Simulation summary

TiMoC2 in R3m by PBEsol+DMFT → max. long-lived d moment (PM state) 0.000 μB, largest instantaneous d-electron local moment 1.705 μB, mass enhancement m*/m 1.069
Y4CuAg3Sn2 in Cm by HISS (remark: doubtful: the cell and its end members may not have kept one structure) → enthalpy of mixing ΔH_mix from the Cmmm end members Y2Cu2Sn and Y2Ag2Sn 8.068 meV/atom
ZrAgSi in P-6m2 by GGA-PBEsol → directionally averaged resistivity–mean free path product 21.85 10⁻¹⁶ Ω m², resistivity–mean free path product in the basal plane 30.67 10⁻¹⁶ Ω m², ρλ figure of merit for c-axis transport 13.87 10⁻¹⁶ Ω m², νH 0.307, vL (polycrystal) 5.532 km/s, polycrystalline transverse sound velocity 2.921 km/s
C16 Zr2Fe by r2SCAN meta-GGA → lattice parameter along the a axis 6.227 Å, c lattice constant 5.748 Å, calculated density 7.101 g/cm3, mean nearest-neighbour distance 2.698 Å, mean Fe–neighbor distance (10 nearest neighbors) 2.733 Å [lab value: a = 6.385, c = 5.596 Å (diffraction)]
Hg5ZnS2Te4 in P3m1 by r2SCAN meta-GGA (remark: without LO-TO splitting) → top zone-centre optical mode 296 1/cm
w-BN in P63mc, (11-20) plane strained biaxially by +1%, remaining dimensions unchanged by HSE06 hybrid DFT → computed bandgap energy 6.64 eV [lab value: unstrained BN (phase not stated): band gap = 5.9 eV (298 K)]
TiCr2CN2 in P3m1 by HSE06 hybrid DFT (remark: doubtful: the cells may be in different spin or electronic states, so their differences needn't come from the stated change) → near-Fermi-level density of states (DOS, window half-width ≈ 0.2 eV) 0.066 states/eV per atom
InBiTa2O8 in P-1, +1.6% biaxial strain in the (001) plane by MACE-MPA-0 (machine-learned potential) → energy difference ΔE with respect to the unstrained lattice 3.985 meV/atom, mean in-plane stress σ∥ (positive = tensile) 2.904 GPa